Relaxed structures from a DFT study of Li on B's site in BN (F-43m)

They can include metastable forms and reference structures, such as a clean host or a free molecule. Learned potentials proposed many of the starting structures, and made any amorphous part.

A periodic cell (B139LiN140, net moment 2 μB), relaxed in r2SCAN:
280
Lattice="0 -10.829 -7.2194 10.829 7.2194 0 7.2194 0 10.829" pbc="T T T"
N 2.725 -8.102 -6.312
N 1.018 -9.805 -6.196
N 9.819 -4.637 -6.196
B 3.615 -9.021 -5.413
B 1.807 -7.211 -5.413
B 5.415 -7.22 -5.418
B 7.214 -5.418 -5.414
B 9.021 -3.609 -5.415
B 10.828 -1.793 -5.412
N 2.726 -9.92 -4.495
N 0.908 -8.1 -4.494
N 4.516 -8.121 -4.512
N 2.711 -6.314 -4.512
N 6.314 -6.32 -4.512
N 4.515 -4.514 -4.517
N 8.106 -4.52 -4.497
N 6.318 -2.707 -4.515
N 9.928 -2.707 -4.512
B 1.807 -9.02 -3.606
B 3.611 -7.219 -3.612
B 7.218 -7.222 -3.609
B 1.805 -5.414 -3.612
B 5.414 -5.414 -3.612
B 9.022 -5.42 -3.604
B 3.613 -3.613 -3.615
B 7.214 -3.606 -3.606
B 10.829 -3.61 -3.612
B 5.418 -1.805 -3.613
B 9.023 -1.803 -3.612
B 10.824 0.008 -3.605
N 2.709 -8.117 -2.707
N 6.317 -8.123 -2.708
N 4.513 -6.317 -2.711
N 8.119 -6.321 -2.705
N 2.712 -4.517 -2.713
N 6.316 -4.513 -2.709
N 9.925 -4.513 -2.708
N 4.518 -2.712 -2.713
N 8.121 -2.706 -2.708
N 11.731 -2.705 -2.709
N 6.318 -0.903 -2.709
N 9.925 -0.9 -2.707
N 8.121 0.902 -2.708
N 11.731 0.906 -2.706
B 3.609 -9.023 -1.806
B 5.414 -7.218 -1.808
B 3.611 -5.416 -1.808
B 7.219 -5.413 -1.806
B 10.829 -5.416 -1.805
B 1.811 -3.618 -1.81
B 5.416 -3.61 -1.806
B 9.024 -3.61 -1.806
B 12.632 -3.61 -1.808
B 3.617 -1.812 -1.809
B 7.219 -1.804 -1.805
B 10.827 -1.804 -1.807
B 5.414 -0.001 -1.806
B 9.023 0.001 -1.806
B 12.632 0.003 -1.805
B 7.219 1.804 -1.806
B 10.827 1.807 -1.805
N 1.021 -1.031 -1.004
N 4.508 -8.116 -0.91
N 8.122 -8.123 -0.903
N 2.705 -6.314 -0.906
N 6.316 -6.311 -0.91
N 9.927 -6.318 -0.902
N 4.518 -4.517 -0.907
N 8.122 -4.511 -0.904
N 11.731 -4.512 -0.904
N 2.733 -2.735 -0.908
N 6.317 -2.707 -0.903
N 9.926 -2.706 -0.904
N 13.53 -2.705 -0.909
N 4.513 -0.904 -0.904
N 8.122 -0.902 -0.903
N 11.729 -0.9 -0.905
N 6.316 0.901 -0.903
N 9.925 0.903 -0.903
N 8.121 2.705 -0.905
N 11.732 2.706 -0.904
N 9.928 4.507 -0.901
B 5.41 -9.017 -0.006
B 3.606 -7.216 -0.004
B 7.217 -7.212 -0.008
B 5.416 -5.414 -0.003
B 9.024 -5.414 -0.001
B 12.634 -5.415 0
B 3.618 -3.618 0
B 7.22 -3.609 0
B 10.829 -3.609 -0.002
B 14.434 -3.607 -0.007
B 1.814 -1.82 -0.016
B 5.414 -1.805 0
B 9.024 -1.804 -0.001
B 12.631 -1.802 -0.003
B 3.607 -0.001 0
B 7.219 -0.001 -0.001
B 10.827 0.001 -0.001
B 5.413 1.803 -0.002
B 9.023 1.805 0
B 12.633 1.806 -0.001
B 7.214 3.603 -0.004
B 10.829 3.61 0
B 9.021 5.409 0.003
N 6.311 -8.094 0.877
N 4.507 -6.31 0.896
N 8.122 -6.314 0.9
N 11.731 -6.318 0.902
N 2.707 -4.513 0.902
N 6.317 -4.511 0.901
N 9.928 -4.511 0.901
N 13.535 -4.511 0.9
N 4.515 -2.709 0.903
N 8.122 -2.707 0.901
N 11.731 -2.706 0.9
N 15.321 -2.699 0.881
N 2.709 -0.903 0.901
N 6.317 -0.903 0.902
N 9.926 -0.902 0.901
N 13.529 -0.896 0.896
N 4.512 0.903 0.903
N 8.121 0.901 0.902
N 11.728 0.904 0.901
N 6.315 2.703 0.901
N 9.925 2.705 0.903
N 8.104 4.492 0.908
N 11.732 4.505 0.903
B 7.192 -9.015 1.802
B 5.407 -7.21 1.798
B 9.02 -7.22 1.804
B 3.607 -5.412 1.804
B 7.219 -5.414 1.804
B 10.83 -5.414 1.803
B 5.416 -3.61 1.805
B 9.024 -3.61 1.803
B 12.636 -3.608 1.803
B 16.244 -3.585 1.806
B 3.609 -1.806 1.803
B 7.219 -1.806 1.804
B 10.829 -1.804 1.803
B 14.432 -1.796 1.798
B 1.809 -0.001 1.808
B 5.414 -0.002 1.805
B 9.023 -0.001 1.805
B 12.63 0.004 1.802
B 7.218 1.802 1.805
B 10.828 1.805 1.805
B 9.02 3.601 1.809
B 12.633 3.609 1.804
B 10.823 5.4 1.813
N 6.21 -9.804 2.609
N 8.12 -8.116 2.708
N 6.316 -6.313 2.705
N 9.927 -6.315 2.704
N 4.512 -4.51 2.707
N 8.123 -4.512 2.706
N 11.732 -4.511 2.705
N 15.343 -4.509 2.71
N 6.318 -2.707 2.708
N 9.927 -2.707 2.705
N 13.536 -2.705 2.704
N 4.513 -0.904 2.708
N 8.121 -0.904 2.707
N 11.731 -0.901 2.705
N 15.314 -0.872 2.702
N 6.317 0.901 2.706
N 9.926 0.901 2.707
N 13.529 0.91 2.706
N 8.119 2.701 2.711
N 11.731 2.705 2.709
N 9.921 4.487 2.73
N 13.536 4.513 2.707
N 11.73 6.316 2.709
B 9.025 -9.016 3.609
B 7.217 -7.219 3.608
B 10.835 -7.214 3.603
B 5.413 -5.413 3.608
B 9.025 -5.414 3.607
B 12.637 -5.413 3.606
B 7.22 -3.61 3.609
B 10.831 -3.609 3.606
B 14.443 -3.608 3.608
B 5.416 -1.805 3.611
B 9.025 -1.806 3.608
B 12.635 -1.804 3.606
B 16.235 -1.791 3.58
B 3.616 -0.004 3.616
B 7.22 -0.001 3.61
B 10.829 -0.001 3.61
B 14.43 0.01 3.606
B 5.417 1.803 3.611
B 9.024 1.8 3.612
B 12.632 1.807 3.609
B 10.831 3.6 3.618
B 14.438 3.611 3.609
B 12.633 5.413 3.61
N 8.123 -6.315 4.511
N 11.734 -6.314 4.509
N 6.317 -4.512 4.511
N 9.929 -4.512 4.509
N 13.537 -4.514 4.511
N 4.512 -2.707 4.512
N 8.123 -2.708 4.511
N 11.733 -2.708 4.509
N 15.341 -2.707 4.507
N 6.319 -0.903 4.512
N 9.927 -0.904 4.511
N 13.535 -0.901 4.51
N 17.146 -0.895 4.51
N 4.515 0.903 4.514
N 8.122 0.9 4.513
N 11.732 0.902 4.512
N 15.339 0.908 4.512
N 9.926 2.702 4.516
N 13.536 2.709 4.513
N 11.732 4.51 4.515
N 13.537 6.316 4.513
B 7.219 -5.415 5.412
B 10.831 -5.413 5.411
B 5.415 -3.609 5.414
B 9.026 -3.612 5.41
B 12.637 -3.609 5.411
B 7.221 -1.806 5.416
B 10.832 -1.806 5.41
B 14.442 -1.805 5.409
B 5.417 -0.001 5.417
B 9.025 -0.002 5.416
B 12.636 0 5.413
B 16.243 0.001 5.41
B 7.219 1.803 5.417
B 10.829 1.802 5.417
B 14.439 1.807 5.415
B 9.024 3.606 5.418
B 12.634 3.609 5.417
B 14.44 5.414 5.416
N 8.123 -4.516 6.311
N 6.317 -2.708 6.316
N 9.932 -2.712 6.31
N 8.124 -0.904 6.317
N 11.737 -0.905 6.312
N 15.342 -0.902 6.314
N 6.317 0.903 6.317
N 9.927 0.902 6.317
N 13.538 0.903 6.316
N 17.145 0.905 6.316
N 11.731 2.706 6.319
N 15.342 2.709 6.318
N 13.537 4.512 6.318
N 15.342 6.317 6.317
B 7.22 -3.616 7.212
B 9.029 -1.811 7.211
B 7.22 0 7.226
B 10.835 -0.001 7.213
B 14.44 0 7.217
B 9.02 1.801 7.225
B 12.636 1.805 7.219
B 16.242 1.805 7.219
B 10.828 3.607 7.22
B 14.441 3.612 7.22
B 16.248 5.419 7.224
N 8.13 -2.73 8.101
N 6.322 -0.899 8.126
N 9.948 -0.912 8.103
N 8.117 0.9 8.126
N 11.733 0.901 8.12
N 9.925 2.705 8.124
N 13.538 2.708 8.122
N 17.146 2.706 8.12
N 15.344 4.514 8.124
B 7.234 -1.813 9.021
B 9.024 -0.014 9.023
B 10.827 1.801 9.023
B 12.635 3.61 9.023
B 16.246 3.611 9.024
B 14.443 5.42 9.024
N 9.926 0.9 9.93
N 11.732 2.706 9.924
N 13.537 4.512 9.924
Li 7.209 0.004 10.783

A periodic cell (B139LiN140, charge -1, net moment 1 μB), relaxed in r2SCAN with forces of up to 0.12 eV/Å left:
280
Lattice="0 -10.829 -7.2194 10.829 7.2194 0 7.2194 0 10.829" pbc="T T T"
N 2.729 -8.103 -6.312
N 1.019 -9.811 -6.207
N 9.829 -4.608 -6.2
B 3.616 -9.023 -5.411
B 1.809 -7.214 -5.414
B 5.416 -7.221 -5.412
B 7.217 -5.419 -5.408
B 9.022 -3.644 -5.416
B 10.825 -1.805 -5.417
N 2.725 -9.921 -4.494
N 0.908 -8.103 -4.496
N 4.515 -8.122 -4.508
N 2.712 -6.314 -4.512
N 6.312 -6.321 -4.506
N 4.517 -4.513 -4.515
N 8.096 -4.516 -4.484
N 6.32 -2.707 -4.515
N 9.926 -2.708 -4.511
B 1.806 -9.021 -3.605
B 3.611 -7.218 -3.609
B 7.218 -7.223 -3.605
B 1.807 -5.413 -3.611
B 5.415 -5.416 -3.609
B 9.017 -5.423 -3.604
B 3.616 -3.611 -3.614
B 7.214 -3.616 -3.606
B 10.827 -3.61 -3.617
B 9.025 -1.808 -3.616
B 10.825 0.008 -3.605
N 2.708 -8.118 -2.705
N 6.316 -8.124 -2.703
N 4.512 -6.318 -2.708
N 8.117 -6.323 -2.698
N 2.714 -4.517 -2.712
N 6.312 -4.512 -2.702
N 9.925 -4.513 -2.706
N 4.522 -2.711 -2.713
N 8.121 -2.707 -2.706
N 11.73 -2.705 -2.708
N 6.319 -0.903 -2.71
N 9.925 -0.9 -2.707
N 8.121 0.904 -2.708
N 11.731 0.908 -2.706
B 3.609 -9.022 -1.804
B 5.414 -7.218 -1.805
B 3.611 -5.415 -1.806
B 7.217 -5.415 -1.805
B 10.828 -5.415 -1.806
B 1.812 -3.613 -1.81
B 5.416 -3.613 -1.806
B 9.024 -3.61 -1.808
B 12.631 -3.608 -1.807
B 3.618 -1.812 -1.813
B 7.22 -1.806 -1.808
B 10.827 -1.803 -1.807
B 5.415 -0.001 -1.807
B 9.023 0.002 -1.806
B 12.632 0.005 -1.804
B 7.221 1.807 -1.804
B 10.828 1.812 -1.803
N 1.03 -1.003 -1.003
N 4.508 -8.116 -0.907
N 8.123 -8.123 -0.901
N 2.705 -6.313 -0.904
N 6.317 -6.312 -0.908
N 9.926 -6.318 -0.901
N 4.518 -4.517 -0.904
N 8.122 -4.512 -0.902
N 11.731 -4.511 -0.903
N 2.738 -2.735 -0.909
N 6.318 -2.707 -0.903
N 9.926 -2.706 -0.903
N 13.529 -2.704 -0.908
N 4.515 -0.904 -0.905
N 8.12 -0.902 -0.902
N 11.728 -0.899 -0.904
N 6.317 0.901 -0.902
N 9.924 0.904 -0.903
N 8.121 2.707 -0.901
N 11.732 2.708 -0.904
N 9.932 4.516 -0.895
B 5.41 -9.017 -0.003
B 3.606 -7.214 -0.002
B 7.215 -7.214 -0.007
B 5.415 -5.414 -0.004
B 9.025 -5.415 0
B 12.636 -5.413 0.001
B 3.615 -3.617 -0.005
B 7.219 -3.61 -0.001
B 10.829 -3.609 -0.002
B 14.435 -3.603 -0.004
B 1.809 -1.81 -0.03
B 5.413 -1.806 -0.001
B 9.023 -1.804 -0.001
B 12.63 -1.801 -0.003
B 3.605 -0.002 0
B 7.218 0 0.001
B 10.826 0.004 -0.001
B 5.413 1.802 0.002
B 9.023 1.809 0.002
B 12.631 1.811 -0.001
B 7.215 3.605 0.006
B 10.829 3.62 0.003
B 9.028 5.42 0.033
N 6.312 -8.092 0.876
N 4.506 -6.307 0.898
N 8.123 -6.315 0.9
N 11.733 -6.316 0.902
N 2.706 -4.51 0.902
N 6.317 -4.512 0.902
N 9.928 -4.511 0.901
N 13.536 -4.51 0.902
N 4.514 -2.709 0.903
N 8.122 -2.707 0.902
N 11.73 -2.705 0.9
N 15.319 -2.698 0.881
N 2.711 -0.904 0.901
N 6.316 -0.903 0.903
N 9.925 -0.901 0.902
N 13.528 -0.895 0.896
N 4.513 0.901 0.904
N 8.12 0.901 0.904
N 11.727 0.906 0.901
N 6.311 2.7 0.905
N 9.923 2.706 0.905
N 8.098 4.488 0.91
N 11.728 4.511 0.901
B 7.19 -9.021 1.801
B 5.406 -7.212 1.797
B 9.023 -7.223 1.805
B 7.22 -5.416 1.803
B 10.832 -5.414 1.803
B 5.414 -3.609 1.804
B 9.025 -3.61 1.804
B 12.638 -3.607 1.803
B 16.25 -3.58 1.812
B 3.606 -1.804 1.802
B 7.219 -1.806 1.805
B 10.83 -1.803 1.803
B 14.434 -1.795 1.798
B 1.805 -0.004 1.805
B 5.413 -0.002 1.807
B 9.023 0 1.807
B 12.629 0.007 1.802
B 7.217 1.801 1.809
B 10.825 1.809 1.805
B 14.432 1.81 1.802
B 9.018 3.606 1.813
B 12.625 3.617 1.8
B 10.793 5.413 1.805
N 6.218 -9.801 2.607
N 8.123 -8.118 2.706
N 6.316 -6.314 2.704
N 9.931 -6.316 2.706
N 4.511 -4.51 2.706
N 8.123 -4.513 2.706
N 11.734 -4.511 2.704
N 15.345 -4.505 2.712
N 6.318 -2.708 2.708
N 9.928 -2.707 2.705
N 13.535 -2.703 2.703
N 4.513 -0.904 2.71
N 8.121 -0.904 2.709
N 11.731 -0.9 2.705
N 15.313 -0.871 2.7
N 6.315 0.899 2.711
N 9.925 0.902 2.709
N 13.526 0.913 2.706
N 8.117 2.699 2.714
N 11.726 2.709 2.71
N 9.921 4.484 2.737
N 13.534 4.513 2.707
N 11.729 6.317 2.71
B 9.029 -9.022 3.605
B 7.219 -7.224 3.606
B 10.839 -7.213 3.607
B 5.413 -5.414 3.608
B 9.027 -5.416 3.608
B 12.642 -5.411 3.608
B 7.221 -3.611 3.61
B 10.834 -3.61 3.607
B 14.449 -3.606 3.609
B 5.415 -1.806 3.612
B 9.027 -1.806 3.61
B 12.639 -1.803 3.606
B 16.239 -1.8 3.577
B 3.615 -0.004 3.618
B 7.219 -0.002 3.614
B 10.829 0.001 3.609
B 14.431 0.01 3.601
B 5.416 1.803 3.615
B 9.021 1.8 3.615
B 12.628 1.81 3.607
B 10.82 3.603 3.618
B 14.436 3.612 3.609
B 12.628 5.416 3.606
N 8.124 -6.317 4.51
N 11.738 -6.313 4.512
N 6.317 -4.511 4.511
N 9.931 -4.513 4.508
N 13.538 -4.512 4.512
N 4.512 -2.707 4.513
N 8.124 -2.709 4.511
N 11.735 -2.707 4.507
N 15.341 -2.708 4.506
N 6.318 -0.905 4.514
N 9.929 -0.904 4.511
N 13.537 -0.899 4.507
N 17.146 -0.897 4.509
N 4.515 0.902 4.517
N 8.121 0.898 4.516
N 11.732 0.903 4.512
N 15.339 0.907 4.511
N 9.925 2.697 4.522
N 13.535 2.71 4.512
N 11.73 4.511 4.516
N 13.536 6.316 4.515
B 7.221 -5.416 5.411
B 10.835 -5.413 5.412
B 5.416 -3.608 5.416
B 9.029 -3.612 5.411
B 12.641 -3.61 5.411
B 7.222 -1.806 5.418
B 10.836 -1.807 5.41
B 14.447 -1.81 5.404
B 5.417 -0.001 5.422
B 9.026 -0.003 5.419
B 12.639 -0.002 5.409
B 16.244 -0.001 5.409
B 7.219 1.802 5.421
B 10.827 1.8 5.418
B 14.439 1.807 5.413
B 9.022 3.604 5.419
B 12.633 3.611 5.415
B 14.44 5.415 5.417
N 8.125 -4.518 6.309
N 6.319 -2.708 6.317
N 9.934 -2.712 6.308
N 8.126 -0.906 6.316
N 11.742 -0.903 6.307
N 15.342 -0.902 6.314
N 6.317 0.903 6.318
N 9.93 0.899 6.318
N 13.539 0.903 6.315
N 17.145 0.906 6.316
N 11.732 2.706 6.318
N 15.342 2.71 6.318
N 13.537 4.513 6.319
N 15.341 6.318 6.318
B 7.225 -3.614 7.215
B 9.034 -1.81 7.214
B 12.64 -1.807 7.212
B 7.223 0 7.23
B 10.839 -0.007 7.211
B 14.441 -0.001 7.216
B 9.02 1.796 7.226
B 12.636 1.805 7.219
B 16.244 1.808 7.22
B 10.829 3.608 7.22
B 14.442 3.614 7.222
B 16.251 5.422 7.23
N 8.132 -2.729 8.099
N 6.324 -0.896 8.125
N 9.959 -0.908 8.094
N 8.121 0.899 8.121
N 11.736 0.902 8.119
N 9.928 2.706 8.122
N 13.539 2.709 8.122
N 17.146 2.709 8.122
N 15.344 4.515 8.125
B 7.249 -1.799 9.031
B 9.03 -0.031 9.02
B 10.829 1.802 9.024
B 12.638 3.612 9.024
B 16.25 3.621 9.032
B 14.45 5.423 9.031
N 9.934 0.902 9.926
N 11.735 2.708 9.926
N 13.538 4.513 9.927
Li 17.998 7.166 10.779

A periodic cell (B139LiN140, charge +1, net moment 3 μB), relaxed in r2SCAN with forces of up to 0.11 eV/Å left:
280
Lattice="0 -10.829 -7.2194 10.829 7.2194 0 7.2194 0 10.829" pbc="T T T"
N 2.728 -8.102 -6.31
N 1.019 -9.807 -6.196
N 9.805 -4.633 -6.194
B 3.617 -9.021 -5.41
B 1.808 -7.212 -5.412
B 5.415 -7.22 -5.416
B 7.213 -5.417 -5.411
B 9.014 -3.608 -5.403
B 10.832 -1.795 -5.404
N 2.728 -9.92 -4.492
N 0.909 -8.101 -4.492
N 4.517 -8.119 -4.509
N 2.711 -6.313 -4.51
N 6.315 -6.319 -4.51
N 4.514 -4.511 -4.514
N 8.103 -4.518 -4.492
N 6.318 -2.706 -4.513
N 9.927 -2.707 -4.51
B 1.808 -9.02 -3.603
B 3.612 -7.218 -3.608
B 7.219 -7.221 -3.609
B 1.804 -5.415 -3.611
B 5.413 -5.413 -3.61
B 9.021 -5.419 -3.601
B 3.611 -3.61 -3.612
B 7.21 -3.604 -3.6
B 10.829 -3.61 -3.609
B 5.417 -1.803 -3.611
B 9.022 -1.802 -3.607
B 10.824 0.009 -3.602
N 2.71 -8.119 -2.704
N 6.319 -8.123 -2.707
N 4.515 -6.315 -2.707
N 8.12 -6.32 -2.704
N 2.711 -4.516 -2.71
N 6.314 -4.513 -2.704
N 9.926 -4.513 -2.709
N 4.517 -2.71 -2.712
N 8.121 -2.706 -2.707
N 11.732 -2.706 -2.709
N 6.318 -0.901 -2.708
N 9.925 -0.9 -2.707
N 8.121 0.902 -2.708
N 11.732 0.907 -2.703
B 3.61 -9.025 -1.806
B 5.416 -7.219 -1.807
B 3.61 -5.416 -1.805
B 7.222 -5.412 -1.803
B 10.829 -5.415 -1.805
B 1.808 -3.617 -1.809
B 5.416 -3.607 -1.803
B 9.025 -3.609 -1.805
B 12.631 -3.612 -1.807
B 3.618 -1.809 -1.809
B 7.22 -1.803 -1.804
B 10.827 -1.805 -1.805
B 5.415 0 -1.805
B 9.022 0.001 -1.804
B 12.632 0.002 -1.803
B 7.218 1.803 -1.807
B 10.826 1.806 -1.803
N 1.024 -1.027 -1.025
N 4.511 -8.119 -0.906
N 8.124 -8.121 -0.903
N 2.707 -6.315 -0.902
N 6.315 -6.312 -0.908
N 9.928 -6.317 -0.902
N 4.518 -4.516 -0.906
N 8.123 -4.51 -0.903
N 11.73 -4.513 -0.904
N 2.73 -2.73 -0.909
N 6.318 -2.706 -0.902
N 9.927 -2.707 -0.904
N 13.532 -2.706 -0.907
N 4.512 -0.904 -0.904
N 8.121 -0.901 -0.902
N 11.73 -0.902 -0.904
N 6.316 0.902 -0.903
N 9.926 0.903 -0.902
N 8.12 2.705 -0.904
N 11.732 2.708 -0.903
N 9.927 4.511 -0.903
B 5.411 -9.02 -0.009
B 3.607 -7.218 -0.002
B 7.225 -7.209 -0.011
B 5.417 -5.412 0.001
B 9.026 -5.413 -0.001
B 12.632 -5.416 -0.003
B 3.62 -3.618 0.004
B 7.221 -3.608 0.001
B 10.829 -3.609 -0.001
B 14.428 -3.615 -0.011
B 1.814 -1.815 -0.004
B 5.415 -1.805 0
B 9.024 -1.805 -0.001
B 12.63 -1.804 -0.002
B 3.61 -0.001 -0.001
B 7.218 -0.001 0
B 10.828 0 0.001
B 5.413 1.802 -0.002
B 9.023 1.804 0
B 12.633 1.805 0.001
B 7.211 3.6 -0.005
B 10.828 3.609 -0.001
B 9.013 5.404 -0.001
N 6.31 -8.099 0.88
N 4.509 -6.313 0.899
N 8.123 -6.316 0.901
N 11.732 -6.318 0.9
N 2.708 -4.512 0.902
N 6.319 -4.512 0.903
N 9.928 -4.512 0.901
N 13.535 -4.513 0.9
N 4.513 -2.708 0.903
N 8.123 -2.707 0.902
N 11.732 -2.707 0.901
N 15.32 -2.7 0.881
N 2.709 -0.902 0.901
N 6.316 -0.903 0.903
N 9.925 -0.902 0.902
N 13.532 -0.899 0.899
N 4.511 0.902 0.903
N 8.121 0.902 0.902
N 11.73 0.905 0.902
N 6.313 2.703 0.903
N 9.926 2.708 0.903
N 8.103 4.492 0.909
N 11.731 4.51 0.901
B 7.221 -9.01 1.791
B 5.411 -7.209 1.8
B 9.027 -7.216 1.802
B 3.609 -5.411 1.806
B 7.22 -5.413 1.804
B 10.831 -5.413 1.802
B 5.416 -3.61 1.806
B 9.024 -3.61 1.803
B 12.633 -3.609 1.803
B 16.23 -3.612 1.791
B 3.611 -1.807 1.806
B 7.219 -1.806 1.804
B 10.828 -1.804 1.804
B 14.429 -1.8 1.8
B 1.813 0.003 1.814
B 5.415 -0.002 1.805
B 9.024 -0.001 1.806
B 12.63 0.003 1.805
B 7.218 1.801 1.805
B 10.828 1.805 1.806
B 9.021 3.601 1.809
B 12.635 3.609 1.807
B 10.829 5.404 1.816
N 6.187 -9.796 2.579
N 8.121 -8.121 2.707
N 6.316 -6.317 2.706
N 9.929 -6.316 2.705
N 4.512 -4.511 2.708
N 8.122 -4.513 2.706
N 11.732 -4.511 2.706
N 15.341 -4.511 2.706
N 6.317 -2.708 2.708
N 9.927 -2.708 2.705
N 13.538 -2.706 2.705
N 4.513 -0.904 2.709
N 8.122 -0.904 2.707
N 11.732 -0.902 2.707
N 15.321 -0.881 2.699
N 6.317 0.9 2.708
N 9.927 0.902 2.708
N 13.534 0.907 2.705
N 8.12 2.702 2.711
N 11.732 2.706 2.708
N 9.92 4.492 2.727
N 13.536 4.513 2.707
N 11.731 6.317 2.709
B 9.033 -9.015 3.613
B 7.219 -7.218 3.608
B 10.837 -7.211 3.605
B 5.413 -5.413 3.609
B 9.024 -5.415 3.607
B 12.636 -5.412 3.606
B 7.219 -3.611 3.608
B 10.829 -3.608 3.608
B 14.438 -3.609 3.608
B 5.416 -1.807 3.61
B 9.025 -1.806 3.609
B 12.633 -1.803 3.608
B 16.23 -1.791 3.613
B 3.618 -0.005 3.617
B 7.221 -0.001 3.61
B 10.829 0 3.61
B 14.428 0.011 3.615
B 5.417 1.803 3.611
B 9.026 1.801 3.612
B 12.633 1.807 3.612
B 10.833 3.6 3.619
B 14.438 3.61 3.61
B 12.635 5.412 3.612
N 8.122 -6.318 4.512
N 11.737 -6.312 4.512
N 6.316 -4.513 4.511
N 9.928 -4.514 4.51
N 13.539 -4.512 4.512
N 4.511 -2.708 4.512
N 8.122 -2.709 4.511
N 11.735 -2.707 4.51
N 15.34 -2.707 4.51
N 6.318 -0.904 4.512
N 9.928 -0.903 4.512
N 13.535 -0.901 4.512
N 17.147 -0.9 4.511
N 4.517 0.902 4.516
N 8.123 0.901 4.514
N 11.732 0.903 4.512
N 15.339 0.905 4.512
N 9.927 2.703 4.516
N 13.536 2.709 4.513
N 11.732 4.51 4.513
N 13.537 6.315 4.512
B 7.217 -5.416 5.412
B 10.831 -5.412 5.412
B 5.412 -3.612 5.412
B 9.025 -3.611 5.41
B 12.635 -3.608 5.413
B 7.22 -1.807 5.413
B 10.831 -1.804 5.41
B 14.437 -1.801 5.416
B 5.417 -0.003 5.415
B 9.026 -0.002 5.414
B 12.635 0.003 5.414
B 16.24 0.003 5.415
B 7.221 1.804 5.415
B 10.832 1.804 5.416
B 14.437 1.807 5.415
B 9.027 3.609 5.417
B 12.634 3.61 5.416
B 14.438 5.411 5.414
N 8.123 -4.516 6.311
N 6.316 -2.71 6.314
N 9.931 -2.71 6.312
N 8.123 -0.903 6.318
N 11.737 -0.904 6.313
N 15.342 -0.902 6.316
N 6.317 0.902 6.318
N 9.928 0.902 6.316
N 13.538 0.903 6.317
N 17.144 0.903 6.317
N 11.732 2.707 6.318
N 15.34 2.707 6.317
N 13.537 4.511 6.317
N 15.34 6.315 6.315
B 7.215 -3.619 7.209
B 9.029 -1.809 7.21
B 7.22 -0.001 7.219
B 10.838 0.004 7.21
B 14.438 0.001 7.219
B 9.028 1.807 7.217
B 12.635 1.806 7.218
B 16.24 1.805 7.218
B 10.829 3.609 7.219
B 14.439 3.609 7.219
B 16.242 5.41 7.215
N 8.129 -2.729 8.1
N 6.317 -0.903 8.12
N 9.95 -0.91 8.1
N 8.122 0.902 8.12
N 11.733 0.902 8.12
N 9.927 2.706 8.123
N 13.537 2.707 8.12
N 17.145 2.706 8.12
N 15.342 4.513 8.122
B 7.223 -1.817 9.013
B 9.034 -0.005 9.014
B 10.832 1.805 9.022
B 12.633 3.609 9.02
B 16.241 3.606 9.022
B 14.435 5.412 9.021
N 9.928 0.901 9.927
N 11.733 2.708 9.925
N 13.536 4.511 9.925
Li 7.225 0.003 10.812

A periodic cell (B63LiN64, charge +1, net moment 3 μB), relaxed in HSE06 with forces of up to 0.15 eV/Å left:
128
Lattice="-7.2194 0 7.2194 0 7.2194 7.2194 -7.2194 7.2194 0" pbc="T T T"
B -1.831 1.83 0.013
B -3.61 3.609 0.011
B -5.388 5.387 0.013
B -3.611 1.808 1.811
B -5.413 3.606 1.81
B -1.807 3.611 1.81
B -7.22 5.405 1.82
B -3.608 5.41 1.81
B -9.031 7.219 1.819
B -5.407 7.219 1.819
B -7.218 9.032 1.819
N -2.706 2.707 2.708
N -4.514 4.511 2.707
N -6.317 6.317 2.709
N -8.121 8.121 2.71
B -3.604 0.009 3.611
B -5.409 1.809 3.608
B -7.21 3.614 3.61
B -3.61 3.609 3.609
B -0.009 3.604 3.61
B -9.025 5.414 3.617
B -5.414 5.412 3.614
B -1.81 5.41 3.609
B -7.219 7.218 3.613
B -3.614 7.209 3.611
B -9.025 9.025 3.613
B -5.414 9.024 3.617
N -4.511 2.708 4.512
N -6.315 4.511 4.514
N -2.708 4.51 4.512
N -8.122 6.316 4.513
N -4.513 6.315 4.513
N -9.927 8.123 4.513
N -6.317 8.121 4.512
N -8.123 9.926 4.513
B -5.388 0.014 5.394
B -7.206 1.831 5.394
B -3.607 1.808 5.413
B -9.027 3.619 5.416
B -5.41 3.613 5.414
B -1.808 3.606 5.414
B -10.818 5.411 5.416
B -7.218 5.416 5.418
B -3.612 5.411 5.412
B -0.014 5.387 5.393
B -9.023 7.219 5.417
B -5.416 7.219 5.417
B -1.832 7.204 5.394
B -7.221 9.021 5.418
B -3.621 9.027 5.416
B -5.411 10.818 5.416
N -6.319 2.708 6.317
N -8.122 4.511 6.317
N -4.51 4.512 6.315
N -9.926 6.316 6.319
N -6.315 6.316 6.318
N -2.708 6.318 6.318
N -11.731 8.119 6.317
N -8.123 8.121 6.318
N -4.512 8.122 6.319
N -9.928 9.927 6.315
N -6.318 9.926 6.317
N -8.119 11.729 6.318
B -5.408 1.811 7.218
B -7.22 3.613 7.224
B -3.61 3.609 7.212
B -9.023 5.414 7.224
B -5.414 5.414 7.221
B -1.81 5.407 7.218
B -10.826 7.217 7.223
B -7.219 7.219 7.22
B -3.613 7.22 7.223
B -9.025 9.024 7.22
B -5.416 9.024 7.224
B -7.218 10.824 7.225
N -8.122 2.707 8.121
N -9.927 4.511 8.124
N -6.317 4.513 8.123
N -11.731 6.315 8.122
N -8.122 6.318 8.122
N -4.512 6.317 8.123
N -9.926 8.12 8.123
N -6.317 8.12 8.122
N -2.707 8.122 8.122
N -11.72 9.937 8.13
N -8.122 9.925 8.123
N -4.511 9.926 8.124
N -9.938 11.719 8.129
N -6.316 11.732 8.121
N -13.431 8.228 8.235
N -8.227 13.43 8.235
B -5.415 3.614 9.028
B -7.223 5.414 9.025
B -3.614 5.414 9.028
B -9.024 7.216 9.026
B -5.414 7.222 9.026
B -10.825 9.023 9.028
B -7.215 9.025 9.025
B -9.024 10.824 9.028
N -8.124 4.511 9.93
N -9.928 6.315 9.929
N -6.316 6.315 9.926
N -11.717 8.125 9.942
N -8.121 8.122 9.926
N -4.51 8.122 9.929
N -13.532 9.941 9.943
N -9.926 9.925 9.926
N -6.315 9.927 9.93
N -11.733 11.731 9.927
N -8.126 11.717 9.943
N -9.941 13.532 9.941
B -5.413 5.411 10.822
B -7.219 7.219 10.824
B -9.026 9.026 10.822
B -10.829 10.829 10.829
N -8.12 6.318 11.733
N -9.942 8.131 11.718
N -6.319 8.12 11.733
N -11.731 9.927 11.731
N -8.13 9.942 11.717
N -13.528 11.715 11.718
N -9.927 11.73 11.732
N -11.716 13.526 11.718
N -8.276 8.275 13.386
N -13.383 13.382 13.386
N -9.944 9.943 13.532
N -11.714 11.714 13.531
Li -7.219 7.219 14.356
